Computed values

Calculations on RuAg₃ in P6̄m2 with SevenNet-0 (machine-learned potential) yield an atomic volume of 16.9 Å^3/atom.
With MACE-MPA-0 (machine-learned potential), we obtain for Ga₂AlP₂As in P3̄m1 (at p = 3 GPa) an atomic volume of 16.8 Å^3/atom.
Calculations on GaAlNP in Cc with DFT (r2SCAN) yield an atomic volume of 15.0 Å^3/atom.
Calculations on WS₃ (tungsten trisulfide) in Imma with DFT (r2SCAN) yield an atomic volume of 19.4 Å^3/atom.
Calculations on LaLu₂Ga₂ in I4/mmm with PET-OMat-S (machine-learned potential) yield an atomic volume of 26.4 Å^3/atom.
With HISS, we obtain for TaRhAgCu in F4̄3m an atomic volume of 15.0 Å^3/atom.
With hybrid DFT (HSE06), we obtain for Ti₂Nb in Cmcm an atomic volume of 17.5 Å^3/atom.
Calculations on Ba₂Mg₃Ge in R3̄m with SCAN+rVV10 yield an atomic volume of 29.5 Å^3/atom.
As measured, BaZnO2 (P3121) has a volume of 17.00 Å³/atom (diffraction). Calculations on BaZnO₂ (barium zincate) in R3̄m with DFT (r2SCAN) yield an atomic volume of 22.3 Å^3/atom.
With r²SCAN+SOC, we obtain for CsPbTlCl6 in P312 an atomic volume of 38.0 Å^3/atom.
With DFT-PBEsol, we obtain for Ga₃Al₂N₄As in Cm an atomic volume of 12.7 Å^3/atom.
In the lab, RbAu5 (P6/mmm) shows a volume of 21.30 Å³/atom (diffraction). With PET-MAD-S 1.6 (machine-learned potential), we obtain for RbAu₅ in P6/mmm an atomic volume of 22.3 Å^3/atom.
Calculations on Al₂BNP₂ in Cm with DFT (r2SCAN) yield an atomic volume of 13.9 Å^3/atom.
With DFT (r2SCAN), we obtain for PbSe₂ (lead diselenide) in Pa3̄ (-1.2% biaxial strain parallel to (111)) an atomic volume of 31.3 Å^3/atom.
With MS0, we obtain for Cu₂In in C2/c an atomic volume of 14.5 Å^3/atom.
With MACE-MPA-0 (machine-learned potential), we obtain for Ti₃Al₅ in Fmm2 an atomic volume of 16.5 Å^3/atom.
With SevenNet-0+D3(BJ) (machine-learned potential), we obtain for Th₃Se₃H₃IBr₂ in Cm an atomic volume of 24.0 Å^3/atom.
Calculations on Ca₂OS in R3̄m with LAK yield an atomic volume of 18.5 Å^3/atom.
Calculations on Sr₂GeO₄ (strontium orthogermanate) in Ama2 (-3% biaxial strain parallel to (010)) with DFT-PBEsol yield an atomic volume of 15.1 Å^3/atom.
With DFT-PBEsol, we obtain for Be₂ZnSe₃ in Cc (+1.2% biaxial strain parallel to (001)) an atomic volume of 18.9 Å^3/atom.
Experimentally, unstrained BeO (P63mc) has a volume of 6.90 Å³/atom (diffraction). With DFT (r2SCAN), we obtain for wurtzite BeO in P63mc (-2% biaxial strain in the (10-10) plane) an atomic volume of 6.6 Å^3/atom.
With PET-OMat-S+D3(BJ) (machine-learned potential), we obtain for Hg₂TeS in P4̄m2 an atomic volume of 30.4 Å^3/atom.
With DFT (LDA), we obtain for MgCdZn3Se5 in R3m an atomic volume of 23.7 Å^3/atom.
With DFT (r2SCAN), we obtain for Sr₂TaO₄ in I4/mmm (at p = 2 GPa) an atomic volume of 14.4 Å^3/atom.